First-principles data

| crystal | space group | system | measured | functional | remark | result |
|---|---|---|---|---|---|---|
| WSSe | P6̄m2 | - | - | GFN1-xTB (tight binding) | doubtful: it relaxed to a cell whose proportions differ from the given one's by over 8% | lowest optical-branch frequency at the BZ center (negative for an imaginary mode) 23.46 cm⁻¹ |
| PdNiSn₄ | R3̄m | on the lattice of CoNiSn4 | - | DFT (r2SCAN) | - | lowest optical-branch frequency at the BZ center (negative for an imaginary mode) 69.30 cm⁻¹ |
| PdAg5 | Cmmm | +1.6% biaxial strain in the (100) plane | - | DFT-PBEsol | - | lowest optical-branch frequency at the BZ center (negative for an imaginary mode) 93.78 cm⁻¹ |
| InGa₆P₅As₂ | R3m | -2.25% uniaxial strain along [11-20], other dimensions held | - | DFT-PBEsol | - | lowest optical-branch frequency at the BZ center (negative for an imaginary mode) 32.10 cm⁻¹ |
| Ba₄ZnO₅ | I4 | - | - | DFT-PBEsol | - | lowest optical-branch frequency at the BZ center (negative for an imaginary mode) -154.1 cm⁻¹ |
| NbVN | P31m | - | - | MACE-MPA-0 (machine-learned potential) | - | lowest optical-branch frequency at the BZ center (negative for an imaginary mode) 114.4 cm⁻¹ |
| K₂VCl₃F | Immm | - | - | DFT-PBEsol | not the ground state | lowest optical-branch frequency at the BZ center (negative for an imaginary mode) 59.76 cm⁻¹ |
| InAl3Bi4 | P3m1 | - | - | DFT (r2SCAN) | - | lowest optical-branch frequency at the BZ center (negative for an imaginary mode) 24.04 cm⁻¹ |
| LiCu₃TiSe₄ | P4̄3m | - | - | hybrid DFT (HSE06) | - | lowest optical-branch frequency at the BZ center (negative for an imaginary mode) 65.74 cm⁻¹ |
| Si | Ia-3 | +1% biaxial strain in the (110) plane | unstrained Si (Ia-3): thermal conductivity 20 W/(m K) (polycrystal, 300 K, measured total) | PET-OMat-S (machine-learned potential) | metallic, and in good metals electrons carry most of the heat; the lattice part leaves out scattering by electrons, so may be too high | lowest optical-branch frequency at the BZ center (negative for an imaginary mode) 165.8 cm⁻¹; orientation-averaged phonon thermal conductivity at room temperature 27.11 W/mK; directionally averaged lattice thermal conductivity at room temperature without isotope scattering 27.81 W/mK |
| Cu₃Rh₄Ge₂ | P3̄m1 | - | - | DFT (r2SCAN) | - | lowest optical-branch frequency at the BZ center (negative for an imaginary mode) 95.38 cm⁻¹ |
| MgScNO | P4/mmm | at 10 GPa | - | DFT (r2SCAN) | - | lowest optical-branch frequency at the BZ center (negative for an imaginary mode) 271.5 cm⁻¹; orientation-averaged phonon thermal conductivity at room temperature 39.49 W/mK; in-plane (⊥ c) lattice thermal conductivity at room temperature 40.03 W/mK; lattice thermal conductivity κ_L along c at room temperature 38.42 W/mK; directionally averaged lattice thermal conductivity at room temperature without isotope scattering 41.14 W/mK |